Calculated properties

Experimentally, SrPbSiO4 (P212121) has a volume of 14.49 Å³/atom (293 K, diffraction). According to r²SCAN, SrPbSiO4 (space group P212121) has a volume per atom of 14.7 Å3/atom.
In the lab, TlAgTe (Pnma) shows a volume of 27.44 Å³/atom (diffraction). At the r²SCAN level, orthorhombic TlAgTe (space group Pnma, orthorhombic) shows a volume per atom of 28.5 Å3/atom.
According to r²SCAN, monoclinic CaMgF4 (space group C2/c, monoclinic) has a volume per atom of 12.2 Å3/atom.
At the HSE level, orthorhombic Ba(ClO3)2 (space group Fdd2, orthorhombic) shows a volume per atom of 17.3 Å3/atom.
According to r2SCAN+rVV10, hexagonal Y5Ge3 (space group P63/mcm, hexagonal) has a volume per atom of 24.9 Å3/atom.
At the r²SCAN level, Ba3CoNb2O9 (space group P-3m1) shows a volume per atom of 13.7 Å3/atom.
In the lab, YMgGa (P-62m) shows a volume of 22.47 Å³/atom (293 K, diffraction). At the r2SCAN+rVV10 level, hexagonal YMgGa (space group P-62m, hexagonal) shows a volume per atom of 22.3 Å3/atom.
According to r²SCAN, cubic Pd7Ag (space group Fm-3m, cubic) has a volume per atom of 15.2 Å3/atom.
At the r²SCAN level, rhombohedral Ca7Ta12SiO38 (space group R3, rhombohedral) shows a volume per atom of 13.8 Å3/atom.
At the r2SCAN+rVV10 level, CaRhBi2 (space group Cmcm) shows a volume per atom of 24.7 Å3/atom.
According to r²SCAN, monoclinic Ca2FeIrO6 (space group P21/c, monoclinic) has a volume per atom of 11.3 Å3/atom.
At the HSE level, CaAsP2 (space group P-1) shows a volume per atom of 21.2 Å3/atom.
According to r2SCAN+rVV10, orthorhombic YInSe3 (space group Cmc21, orthorhombic) has a volume per atom of 29.2 Å3/atom.
At the r2SCAN+rVV10 level, Mg2SCl2 (space group P-3m1) shows a volume per atom of 20.3 Å3/atom.
According to r2SCAN+rVV10, Li2SrI4 (space group C2/m) has a volume per atom of 38.0 Å3/atom.
At the r2SCAN+rVV10 level, ScV3O9 (space group P21) shows a volume per atom of 10.2 Å3/atom.